First-principles data

With GGA-PBE, we obtain for CoNi3W8 (Pm-3m) a mean density of states in a window of roughly ±0.4 eV centred on E_F of 1.183 states/eV per atom, a spin polarization near the Fermi level of -11.50 % and a maximum spin magnetic moment on a single atom of 1.089 μB.
With GGA-PBEsol, we obtain for W2MoGeSi5 (Cm) (remark: doubtful: it includes the strain energy of another functional's geometry) a ΔE_f of -0.41 eV atom⁻¹.
With r²SCAN+D3(BJ), we obtain for H12CuSnN2O6 (P-1) (biaxially strained by +3% in the (100) plane) (remark: doubtful) an orientationally averaged effective hole mass (harmonic average) of 3.294 m₀.
With GGA-PBE, we obtain for Pb4Sn2S4TeSe (Amm2) a cell parameter a of 6.038 Å, a b of 6.043 Å, a c-axis lattice parameter of 19.48 Å, a ρ_calc of 6.548 g cm⁻³, an avg. NN distance r_NN of 2.830 Å and a shortest Se–X distance (X in the first shell) of 3.025 Å.
Experimentally, unstrained InI (Cmcm) has a volume of 37.20 Å³/atom (diffraction). With GGA-PBEsol, we obtain for indium(I) iodide (Cmcm) (uniaxially strained by +0.8% along [010]) a V/N of 34.8 Å^3/atom.
Calculations on LiGaSSe (P3m1) (biaxially strained by -2% in the (0001) plane) with PBE+D3(BJ) yield a V/N of 20.2 Å^3/atom.
With GGA-PBEsol, we obtain for SnSi2O6 (C2/c) (biaxially strained by +1% in the (100) plane) a static relative permittivity of 7.1.
With AM05, we obtain for Pt3ZnO6 (Cmmm) (remark: doubtful: it includes the strain energy of another functional's geometry) a ΔE_f of -0.74 eV atom⁻¹.
With GGA-PBEsol, we obtain for ScB2AlN4 (P-42m) a ΔE_f of -0.93 eV atom⁻¹.
Calculations on W2Se3Te (P3m1) (pressurized to 4 GPa) with rev-vdW-DF2 yield a cell parameter a of 3.314 Å, a c-axis lattice parameter of 12.79 Å, a ρ_calc of 9.998 g cm⁻³, an avg. NN distance r_NN of 2.566 Å, a shortest Te–X distance (X in the first shell) of 2.706 Å and a longest Te bond length in the first coordination shell of 2.706 Å.
With LDA+U, we obtain for TiSi2O6 (C2) (remark: doubtful) an electron band mass of 3.86 m₀.
With WC, we obtain for rock-salt GeC (Fm-3m) (-3% biaxial strain in the (001) plane) a theoretical band gap E_g of 0.00 eV.
Experiment gives BaFeO3 (R3m) a volume of 13.08 Å³/atom (293 K, diffraction). Calculations on BaFeO3 (P63/mmc) with GGA-PBEsol yield a V/N of 13.1 Å^3/atom.
With EAM (force field), we obtain for MgAg (P3m1) (remark: without LO-TO splitting) a maximum zone-center phonon frequency (no LO-TO splitting) of 250 cm⁻¹.
Calculations on La2SO6 (C2/c) with CHGNet 0.3.0 (machine-learned potential) yield a V/N of 13.9 Å^3/atom.
Calculations on ScCuTe2 (P3m1) (uniaxially strained by +1% along [11-20]) with GGA-PBE yield a V/N of 26.5 Å^3/atom.